Calculated properties

HfSiC2 [R3m], ε_biax = +1.2% in the (0001) plane / GGA-PBE (remark: doubtful) / electron band mass 0.52 m0
lunar caustic (AgNO3) [R-3c], at the lattice parameters of NaNO3 / GLLB-SC (remark: doubtful) / electron band mass 2.54 m0
delafossite CuRhO2 [R-3m] / GGA-PBE / electron band mass 0.55 m0
zinc monoxide (ZnO), ε_biax = +2% in the (0001) plane / GGA-PBE / electron band mass 0.13 m0 [expt.: unstrained ZnO (wurtzite, P63mc): electron mass 0.27 m_e]
ceria (cerium(IV) oxide), ε_biax = +1.5% in the (001) plane / GGA-PBEsol (remark: doubtful) / electron band mass 3.28 m0
wurtzite cadmium(II) sulfide, under an applied pressure of 2 GPa / GGA-PBE / electron band mass 0.13 m0 [expt.: CdS (P63mc) at ambient pressure: electron mass 0.21 m_e (average weighted mass)]
GaInN2 [I-42d] / LDA / electron band mass 0.08 m0
MgZnSe2 [P3m1], under biaxial strain of +2% in the (0001) plane, other dimensions fixed / GGA-PBEsol / electron band mass 0.12 m0
Cd2SSe [P-4m2], +2% [001] uniaxial strain, lateral dimensions fixed / GLLB-SC / electron band mass 0.13 m0
zinc-blende ZnS [F-43m], ε_biax = +1.5% in the (001) plane / GGA-PBEsol / electron band mass 0.17 m0 [expt.: unstrained ZnS (zincblende, F-43m): electron mass 0.34 m_e (average mass at zone centre)]
rhombohedral potassium metaniobate [R3m], ε_biax = -2.25% in the (0001) plane / LAK / electron band mass 0.94 m0
ScGaAlN3 [I4mm], sheared by +3% between the [110] and [001] axes / LDA (remark: doubtful) / electron band mass 0.24 m0
GaAl2P2As [P3m1], ε_biax = +1% in the (0001) plane / GGA-PBEsol / electron band mass 0.33 m0
zinc telluride (ZnTe) / LAK / electron band mass 0.11 m0 [expt.: electron mass 0.122 m_e (cubic)]
ScAlP2 [P3m1] / r²SCAN / electron band mass 0.77 m0
Rb2HgO2 [I4/mmm] / GGA-PBEsol (remark: doubtful) / electron band mass 0.75 m0
rock-salt BaTe [Fm-3m], -1% biaxial strain in the (001) plane / GGA-PBEsol (remark: doubtful) / electron band mass 0.33 m0
NaTaN2 [R-3m], -1.6% biaxial strain in the (11-20) plane / r²SCAN (remark: doubtful) / electron band mass 0.58 m0
PbTiO3 [P4mm], at 12 GPa / GGA-PBE (remark: doubtful) / electron band mass 0.70 m0
CdP2O6 [P-31m] / GGA-PBEsol / electron band mass 0.36 m0
NaYSe2 [R-3m] / rSCAN / electron band mass 0.50 m0
rock-salt rubidium iodide / GLLB-SC / electron band mass 0.37 m0 [expt.: electron mass 0.365 mₑ (the bare band mass, the polaron's being 0.72)]
B2NP [P-4m2] / GGA-PBEsol (remark: doubtful: the gap is so narrow that the bands may be inverted) / electron band mass 0.23 m0
CuAu-ordered GaAlN2, ε_biax = +1.6% in the (001) plane / PBE+D3(BJ) / electron band mass 0.25 m0